DFT results

Within DFT-LDA, In$_{7}$P$_{4}$Sb$_{3}$ [P1] is found to have a calculated energy gap between occupied and unoccupied states of 0.000 eV.
The neutral V$_\text{Te}$ defect (site 3 of 3) in a sheet of tantalum telluride (Ta$_{2}$Te$_{3}$) (Ta-rich environment, 30 atoms per supercell) was studied in r²SCAN, where its formation energy E$_{f}$ equals 2.17 eV.
Within GGA-PBEsol, intermetallic LaAg$_{2}$Zn$_{2}$ [I4/mmm] is found to have a lowest Γ-point phonon frequency excluding acoustic modes (imaginary reported as negative) of 79.64 cm^-1.
the (001) intermetallic CoPt$_{4}$Cu$_{5}$ surface [P$\bar{1}$] (film thickness 11.3 Å) was studied in GGA-PBEsol, where its surface formation energy equals 2.10 J m⁻².
The W$_\text{Cu}$ defect in delafossite CuAlO$_{2}$ [R$\bar{3}$m] (on 1 of 16 sublattice sites) was studied in HLE16, where its total magnetization of the cell equals 5.002 Bohr magnetons and its highest spin magnetic moment among all atomic sites equals 3.554 Bohr magnetons.
the (0001) Au$_{6}$GeBi$_{2}$ surface [P$\bar{3}$m1] (film thickness 17.4 Å) was studied in vdW-DF-cx, where its work function φ equals 4.86 eV.
The Cd$_\text{Ta}$ defect in 2H-TaS$_{2}$ [P6$_{3}$/mmc] (on 1 of 8 sublattice sites) was studied in optB88-vdW (remark: doubtful: it includes the strain energy of another functional's geometry), where its substitution energy E$_{sub}$ equals 4.07 eV.
Within GGA-PBEsol, the neutral V$_\text{Si}$ defect in barium gold indium silicide (BaAuIn$_{2}$Si) [I4mm] (25-atom supercell) is found to have a N(E) within ~0.4 eV of E$_{F}$ of 0.434 states/eV per atom.
The Hg$_\text{Cd}$ defect in wurtz-stannite Ag$_{2}$CdSiS$_{4}$ (on 1 of 4 sublattice sites) was studied in HSE, where its calculated maximum gap around the Fermi energy equals 2.039 eV and its calculated energy gap between occupied and unoccupied states equals 2.039 eV. Measurements on undoped Ag2CdSiS4 (Pmn21) find a band gap of 2.56 eV (powder, diffuse reflectance).
Within OFR2, the (100) facet of cesium bismuth fluoride (CsBi$_{2}$F$_{7}$) [Cmmm] (film thickness 14.5 Å) (remark: doubtful: it includes the strain energy of another functional's geometry) is found to have a surface formation energy of 0.31 J m⁻².
Within HSEsol, a neutral O vacancy (5-fold site) in NaBa2Ta3O9 [P-3m1] (30-atom cell) is found to have a N(E) within ~0.4 eV of E$_{F}$ of 0.218 states/eV per atom.
Within DFT-LDA, the S$_\text{O}$ defect (site 1 of 2) in trirutile MgBi$_{2}$O$_{6}$ (on 1 of 24 sublattice sites) (remark: doubtful: it includes the strain energy of another functional's geometry) is found to have a substitution energy E$_{sub}$ of 3.14 eV.